Computed values

[HSE] Ra2ZnTeO6 (Fm-3m), Cu substituting for Zn, 1 in 4 (remark: doubtful): calculated largest gap near EF = 2.283 eV
[HISS] NiRhF6 (R-3), neutral F vacancy, 32-atom cell (remark: doubtful): calculated largest gap near EF = 1.707 eV
[HISS] BaMnPtO6 (P312, #149), neutral Pt_Mn, supercell of 54 atoms: calculated largest gap near EF = 1.064 eV, calculated energy gap between occupied and unoccupied states = 1.064 eV, M_tot per cell = 3 Bohr magnetons, maximum atom-resolved spin moment = 2.735 Bohr magnetons
[HSE] Zn4P6N12Se (I-43m, #217), neutral Se_P, supercell of 46 atoms: calculated largest gap near EF = 2.999 eV, calculated energy gap between occupied and unoccupied states = 1.479 eV, M_tot per cell = 1 Bohr magnetons, maximum atom-resolved spin moment = 0.144 Bohr magnetons
[HISS] Tl2InBiBr6 (R3, #146), Cd_Tl (site 2 of 2), 1 out of 8: calculated largest gap near EF = 1.099 eV, calculated energy gap between occupied and unoccupied states = 1.016 eV, M_tot per cell = 1 Bohr magnetons, maximum atom-resolved spin moment = 0.455 Bohr magnetons
[HSE] ordered ScSBr0.5I0.5, sheet: calculated largest gap near EF = 2.875 eV, calculated energy gap between occupied and unoccupied states = 2.875 eV
[r2SCAN+rVV10] Ba2CdSb2 (Cmc21, #36), neutral Ba_i, supercell of 30 atoms: calculated largest gap near EF = 0.763 eV, calculated energy gap between occupied and unoccupied states = 0.000 eV
[vdW-DF-C09] CaIrO3-type magnesium metagermanate: calculated largest gap near EF = 2.799 eV, calculated energy gap between occupied and unoccupied states = 2.799 eV [measured: MgGeO3 (Pbca): optical gap 5.68 eV (polycrystal, 295 K, diffuse reflectance)]
[HSE] ordered MnClBr0.5I0.5 (Cm, #8): calculated largest gap near EF = 3.344 eV, calculated energy gap between occupied and unoccupied states = 3.344 eV, maximum atom-resolved spin moment = 4.628 Bohr magnetons
[RS-DDH] AgBC4N4 (silver tetracyanoborate) (P-43m, #215), Au_B, 1 out of 4: calculated largest gap near EF = 6.775 eV, calculated energy gap between occupied and unoccupied states = 6.775 eV
[HSE] Mg3Sc2SiO8 (Cm): calculated largest gap near EF = 5.650 eV, calculated energy gap between occupied and unoccupied states = 5.650 eV
[HSE] AgCuGa2Se2Te2 (C2, #5), Zn_Ga (site 1 of 2), 10% Zn substitution: calculated largest gap near EF = 1.099 eV, calculated energy gap between occupied and unoccupied states = 0.000 eV